Task: estimate the DFT (PBEsol) result for hcp Sr (P63/mmc) (remark: without LO-TO splitting).
Answer: top zone-centre optical mode 96 1/cm

Q: What does DFT (PBEsol) give for Nb₃Cu₂ (I4/mmm, #139) (at p = 4 GPa) (remark: without LO-TO splitting)?
A: The top zone-centre optical mode is 262 1/cm.

Q: What does r2SCAN meta-GGA give for Cu₃AsSe₃S (R3m, #160) (at p = 4 GPa) (remark: without LO-TO splitting)?
A: The top zone-centre optical mode is 323 1/cm.

Q: What does MACE-MPA-0 (machine-learned potential) give for CaSnO3 (R-3) (-3% uniaxial strain along [11-20], other dimensions held) (remark: without LO-TO splitting)?
A: The top zone-centre optical mode is 605 1/cm.

Task: estimate the N12 result for CdAl₂GeN₄ (I4̄2m, #121) (remark: without LO-TO splitting).
Answer: top zone-centre optical mode 733 1/cm

Q: What does PET-OMat-S (machine-learned potential) give for IrPd₂Al₄ (Cmmm, #65) (remark: without LO-TO splitting)?
A: The top zone-centre optical mode is 343 1/cm.

Task: estimate the DFT-LDA result for Al4AsSb3 (Pmm2) (remark: without LO-TO splitting).
Answer: top zone-centre optical mode 357 1/cm

Task: estimate the PET-OMat-S (machine-learned potential) result for Cd₂Ag₃ (Immm, #71) (-4.5% axial strain along [001] at fixed cross-section) (remark: without LO-TO splitting).
Answer: top zone-centre optical mode 149 1/cm

Q: What does DFT (PBEsol) give for NaPVO₄ (I4̄, #82) (remark: without LO-TO splitting)?
A: The top zone-centre optical mode is 967 1/cm.

Q: What does HSE06 hybrid DFT give for B₃AlN₃As (Amm2, #38) (at p = 1.5 GPa) (remark: without LO-TO splitting)?
A: The top zone-centre optical mode is 1276 1/cm.

Task: estimate the PET-OMAD-S (machine-learned potential) result for rhombohedral BaTiO3 (R3m) (at 4 GPa) (remark: without LO-TO splitting).
Answer: top zone-centre optical mode 500 1/cm
Experimentally, BaTiO3 (R3m) at ambient pressure has a highest zone-centre phonon of 522 cm⁻¹ (single crystal, Raman scattering).

Q: What does r2SCAN meta-GGA give for Sr₄ZrPb₃O₁₂ (P1̄, #2) ((010) biaxial strain, ε∥ = +1.6%, ε⊥ = 0) (remark: without LO-TO splitting)?
A: The top zone-centre optical mode is 664 1/cm.

Task: estimate the r2SCAN meta-GGA result for GaAl4As4Sb (Imm2) (remark: without LO-TO splitting).
Answer: top zone-centre optical mode 382 1/cm

Q: What does r2SCAN meta-GGA give for Rh₂Cu₃ (I4/mmm, #139) (remark: without LO-TO splitting)?
A: The top zone-centre optical mode is 246 1/cm.

Q: What does r2SCAN meta-GGA give for InGa₂Al₃Sb₆ (P3m1, #156) (remark: without LO-TO splitting)?
A: The top zone-centre optical mode is 328 1/cm.

Task: estimate the DFT (PBEsol) result for V₂NiSi₂ (Immm, #71) (remark: without LO-TO splitting).
Answer: top zone-centre optical mode 548 1/cm

Task: estimate the r2SCAN+D3(BJ)-ATM result for Zr2TiS3H3I3 (Cm) (remark: without LO-TO splitting).
Answer: top zone-centre optical mode 1165 1/cm

Q: What does r2SCAN+D3(BJ) give for Ca₃SnF₂ (Cmcm, #63) (remark: without LO-TO splitting)?
A: The top zone-centre optical mode is 415 1/cm.

Q: What does r2SCAN meta-GGA give for CrB-type ScGa (remark: without LO-TO splitting)?
A: The top zone-centre optical mode is 241 1/cm.

Task: estimate the PET-MAD-S 1.6 (machine-learned potential) result for MgZn5S5Se (P3m1) (remark: without LO-TO splitting).
Answer: top zone-centre optical mode 400 1/cm

Task: estimate the DFT-LDA result for TiAuZnAl (Pmmm) (remark: without LO-TO splitting).
Answer: top zone-centre optical mode 357 1/cm

Q: What does r2SCAN meta-GGA give for Mo₂Rh (Fd3̄m, #227) (remark: without LO-TO splitting)?
A: The top zone-centre optical mode is 270 1/cm.

Q: What does r2SCAN meta-GGA give for TiTa4Mo (C2/m) (-0.75% uniaxial strain along [100]) (remark: without LO-TO splitting)?
A: The top zone-centre optical mode is 242 1/cm.

Q: What does PET-OMAD-S (machine-learned potential) give for Mg₂ScPd₃ (P4/mmm, #123) (+1.5% strain applied along the [110] axis) (remark: without LO-TO splitting)?
A: The top zone-centre optical mode is 304 1/cm.